Calculated properties

Within hybrid DFT (HSE06), RuCo2GeSi2 [P4mm, tetragonal] is found to have a magnetization M of 0.3 μB per atom.
Within DFT-PBEsol, WRu2Ni [P4/mmm, tetragonal] (in the NbRu2Ni lattice) is found to have a magnetization M of 0.0 μB per atom.
Within MGGAC, Cs2PbMnBr6 [P-3m1, trigonal] is found to have a magnetization M of 0.5 μB per atom.
SrRuTeO6 [P312, trigonal] (uniaxial strain ∥ [0001]: -2.4%, transverse dimensions constant) was studied in DFT-PBEsol, where its magnetization M equals 0.2 μB per atom.
cubic lanthanum orthoferrite was studied in DFT (r2SCAN), where its magnetization M equals 0.9 μB per atom. In the lab, LaFeO3 (orthorhombic perovskite, Pnma) shows a saturation moment per atom of 0.0088 μB (single crystal, in a saturating field, weak ferromagnetic moment of canted antiferromagnet, bulk).
VPbO2 [R-3m, rhombohedral] was studied in optB88-vdW, where its magnetization M equals 0.4 μB per atom.
D03 Fe3Ga (external pressure of 6 GPa) was studied in rMS-RPBEl, where its magnetization M equals 1.7 μB per atom.
Within r²SCAN+SOC, NbFe4 [I4/mmm] is found to have a magnetization M of 1.8 μB per atom.
Hf2VS2Se4 [P3m1, trigonal] was studied in rVV10, where its magnetization M equals 0.1 μB per atom.
Within LC-ωPBE, VPb2I6 [C2/m] (on the lattice of VSn2I6) is found to have a magnetization M of 0.3 μB per atom.
V2HfWS8 [Pmm2, orthorhombic] was studied in rVV10, where its magnetization M equals 0.1 μB per atom.
Within r²SCAN+SOC, Sr2LaFe3O9 [P-3m1, trigonal] is found to have a magnetization M of 0.8 μB per atom.
Within DFT (r2SCAN), V3Mn6AlGa2 [Immm, orthorhombic] (remark: doubtful) is found to have a magnetization M of 1.1 μB per atom.
Within HSE06+D3(BJ), WVS2Se2 [P-6m2, hexagonal] is found to have a magnetization M of 0.2 μB per atom.
Within DFT (r2SCAN), SrCr2F6 [P-31m, trigonal] is found to have a magnetization M of 0.9 μB per atom.
Within hybrid DFT (HSE06), AgMnO2 [C2/m, monoclinic] (ε_biax = +2% in the (100) plane, all other strains zero) (remark: not the ground state) is found to have a magnetization M of 1.0 μB per atom.
Heusler MnPd2In (external pressure of 5 GPa) was studied in LDA (VWN), where its magnetization M equals 1.0 μB per atom.
Y2LuFeO [P4/mmm, tetragonal] (external pressure of 15 GPa) was studied in DFT (LDA), where its magnetization M equals 0.3 μB per atom.
Within DFT-PBEsol, CrCu3Te2Se2 [Cmm2, orthorhombic] is found to have a magnetization M of 0.1 μB per atom.
Within rMS-RPBEl, MnGa4 [Im-3m, cubic] (external pressure of 2 GPa) is found to have a magnetization M of 0.0 μB per atom.
Fe8Ga2AlZn [P-1] was studied in BEEF-vdW, where its magnetization M equals 1.5 μB per atom.
CrPt [P4/mmm] was studied in DFT-PBEsol (remark: not the ground state; doubtful), where its magnetization M equals 0.4 μB per atom.
LaGdLu2Co4Si4 [Imm2, orthorhombic] was studied in PBEsol+SOC, where its magnetization M equals 0.6 μB per atom.
Hf2CrN3 [Immm, orthorhombic] (ε_biax = -1.5% in the (001) plane) was studied in OFR2, where its magnetization M equals 0.4 μB per atom.
Within SCAN, Rh3CuNi4 [P4/mmm, tetragonal] (in the Rh3CuAl4 lattice) is found to have a magnetization M of 0.9 μB per atom.
Within hybrid DFT (HSE06), nickel cyanamide [P-6m2, hexagonal] (external pressure of 16 GPa) is found to have a magnetization M of 0.0 μB per atom.
TaCo2Al [Fm-3m, cubic] (ε_biax = -2.25% in the (001) plane) was studied in r²SCAN+rVV10, where its magnetization M equals 0.5 μB per atom. Measurements on unstrained TaCo2Al (Fm-3m) find a saturation moment per atom of 0.375 μB.
WFeCoSi [F-43m] was studied in hybrid DFT (HSE06), where its magnetization M equals 0.7 μB per atom.
Within r²SCAN+rVV10, WVS3Se [P3m1, trigonal] is found to have a magnetization M of 0.2 μB per atom.
Within DFT-PBEsol, MnFeAl2 [P4/mmm, tetragonal] is found to have a magnetization M of 0.6 μB per atom. When MnFeAl2 (alloy, Pm-3m) is measured, the saturation moment per atom is 0.44 μB (2 K, SQUID).
WV4C5 [P-6m2, hexagonal] (in the WMo4C5 lattice) was studied in AM05, where its magnetization M equals 0.0 μB per atom.
Ni4Cu3 [R3] (on the lattice of Pt4Cu3) was studied in vdW-DF-cx, where its magnetization M equals 0.3 μB per atom.